Ge5Si (space group P3m1), As substituting for Si (site 2 of 2), 1 in 6 by HSEsol (remark: doubtful: the moment doesn't fit the electron count, so bands are partly filled on this k-mesh) => calculated widest gap near the Fermi level 0.204 eV, calculated gap between filled and empty levels 0.000 eV, net spin moment of the cell 0.502 μB, largest spin moment on one atom 0.033 μB
alpha-germanium(II) selenide (space group Pnma), two-dimensional crystal, 3-layer stack by DFT-LDA => electron affinity 3.9 eV; vs measured: GeSe (Pnma): electron affinity 4.27 eV (ionisation energy less the band gap)
CdIn₂O₄ (cadmium indium oxide) (space group I4₁/amd), Al on the Cd site, site fraction 1/4 by DFT (PBEsol) => calculated widest gap near the Fermi level 0.887 eV, calculated gap between filled and empty levels 0.000 eV
orthorhombic tridymite (silicon(IV) oxide) (space group C222₁), (110) facet, slab thickness = 13.1 Å by HSE06@PBE => calculated smallest direct gap 3.678 eV; vs measured: bulk SiO2 (P42/mnm): optical gap 8.75 eV (single crystal, 290 K, optical absorption threshold)
Si (elemental silicon), (111) facet, slab thickness 9.4 Å, H-passivated by PET-OMat-S (machine-learned potential) => surface energy relative to the bulk and H2 molecules 0.065 J/m²
Ni₈TiGeSi₆ (space group R3) by SevenNet-0 (machine-learned potential) => energy of formation -0.5 eV/atom
WS₂ (tungsten(IV) sulfide) (space group P6₃/mmc), two-dimensional crystal, 2-layer stack by rev-vdW-DF2 => ionization energy 5.4 eV; vs measured: WS2 (R3m): ionisation energy 5.74 eV (film, 1 layer)
FeNiB2 (space group Pmc21), (010) surface, 11.7 Å film by DFT (PBE) (remark: doubtful: it includes the strain energy of another functional's geometry) => surface energy 2.7 J/m2
tetragonal BaCu₂S₂ by rev-vdW-DF2 (remark: doubtful: it includes the strain energy of another functional's geometry) => energy of formation -1.0 eV/atom
AlBN₂ (space group P4̄m2), C on the N site, site fraction 1/16 by DFT (PBEsol) => lattice constant a 2.795 Å, lattice constant c 4.166 Å, mean distance from the doped site to its 4 nearest neighbours 1.796 Å, change in volume per atom 0.857 %
Ga₃As₂Sb (space group Imm2), (010) facet, slab thickness = 12.5 Å by AM05 => electron affinity 3.9 eV
TeSe (space group C2) by PBE+D3(BJ) => density 6.099 g/cm³, mean distance to the nearest neighbour 2.672 Å, lattice constant a 13.30 Å, lattice constant b 4.177 Å, lattice constant c 7.243 Å, β of the conventional cell 123.0 °
orthorhombic perovskite barium metatitanate by HSE06 hybrid DFT => calculated band gap 3.8 eV; vs measured: BaTiO3 (P4mm): band gap 3.3 eV
Mg3Zn2O5 (space group R-3m) by PBE0 => calculated widest gap near the Fermi level 5.465 eV, calculated gap between filled and empty levels 5.465 eV
GaSc3O6 (space group R3) by DFT (PBEsol) => static permittivity 19
IrNiGeSi (space group Pmc2₁), (010) facet, slab thickness = 11.8 Å by PET-OMat-S (machine-learned potential) => surface energy 2.3 J/m2